1. Sc2B (space group Pnma): r²SCAN atomic volume 18.9 Å^3/atom
2. Ga<sub>3</sub>N<sub>4</sub>Si<sub>2</sub>Ta (space group #187): r2SCAN+rVV10 atomic volume 13.2 Å^3/atom
3. ordered Ge<sub>0.5</sub>Si<sub>0.5</sub>S<sub>2</sub> (space group #82): r²SCAN atomic volume 23.3 Å^3/atom
4. pseudowollastonite-type BaGeO3 (space group C2/c): r²SCAN atomic volume 18.3 Å^3/atom
5. BeIn<sub>2</sub>Te<sub>4</sub> (space group #121): r2SCAN+rVV10 atomic volume 32.2 Å^3/atom
6. Sc$_{2}$Cr$_{2}$Se$_{3}$S$_{3}$ (space group R3, #146): r2SCAN+rVV10 atomic volume 20.3 Å^3/atom
7. AlClLa<sub>2</sub> (space group #166): r2SCAN+rVV10 atomic volume 28.9 Å^3/atom
8. Cu<sub>2</sub>LiSn (space group #194): PBE atomic volume 15.5 Å^3/atom
9. Rb$_{2}$KGe$_{3}$Cl$_{9}$ (space group P2$_{1}$/m, No. 11): r2SCAN+rVV10 atomic volume 28.9 Å^3/atom
10. ILaN<sub>2</sub>Th (space group #107): r2SCAN+rVV10 atomic volume 23.9 Å^3/atom
11. FePZr (space group #62): r²SCAN atomic volume 14.6 Å^3/atom
12. H<sub>6</sub>Na<sub>2</sub>Pd (space group #225): r²SCAN atomic volume 10.7 Å^3/atom
13. HgInSbTe (space group #160): r2SCAN+rVV10 atomic volume 34.8 Å^3/atom
14. NaMg(SO4)F (space group C2/c): r²SCAN atomic volume 11.4 Å^3/atom
15. BiGe<sub>2</sub>Mg<sub>3</sub>Pt<sub>3</sub> (space group #119): r²SCAN atomic volume 19.8 Å^3/atom
16. O<sub>6</sub>TcV (space group #1): r²SCAN atomic volume 13.2 Å^3/atom
17. Ac4Ir3 (space group I-43d): r²SCAN atomic volume 28.7 Å^3/atom
18. IrN (space group F-43m): r²SCAN atomic volume 12.2 Å^3/atom
19. RbHgF3 (space group P21/m): r²SCAN atomic volume 24.5 Å^3/atom; vs observed: RbHgF3 (Pm-3m): volume 17.86 Å³/atom (diffraction)
20. Li<sub>3</sub>Pb (space group #225): r²SCAN atomic volume 18.5 Å^3/atom; vs observed: volume 18.69 Å³/atom (diffraction)
21. zinc blende ClNa: r²SCAN atomic volume 29.4 Å^3/atom; vs observed: ClNa (Fm-3m): volume 22.43 Å³/atom (diffraction)
22. Cl<sub>3</sub>GeRb (space group #161): r2SCAN+rVV10 atomic volume 29.6 Å^3/atom; vs observed: Cl3GeRb (P21/m): volume 30.86 Å³/atom (diffraction)
23. ordered Hg<sub>0.25</sub>Zn<sub>0.75</sub>Se (space group #25): HSE06 atomic volume 24.6 Å^3/atom
24. alpha-CsO<sub>4</sub>Re: r²SCAN atomic volume 21.5 Å^3/atom
25. C<sub>3</sub>ClSY<sub>3</sub> (space group #12): r2SCAN+rVV10 atomic volume 17.9 Å^3/atom
26. RbK3Nb3SbO12 (space group Cm): PBE0 atomic volume 12.8 Å^3/atom
27. MgNa<sub>4</sub>O<sub>12</sub>W<sub>3</sub> (space group #9): r2SCAN+rVV10 atomic volume 13.8 Å^3/atom
28. TiPN3 (space group Amm2): r²SCAN atomic volume 12.7 Å^3/atom
29. LiMg3 (space group Fm-3m): PBEsol atomic volume 21.3 Å^3/atom
30. BeGePt (space group #216): PBE atomic volume 15.7 Å^3/atom
31. CuSi2BAs4 (space group I-4): r²SCAN atomic volume 18.6 Å^3/atom
32. Al<sub>3</sub>CoO<sub>6</sub> (space group #146): r²SCAN atomic volume 8.5 Å^3/atom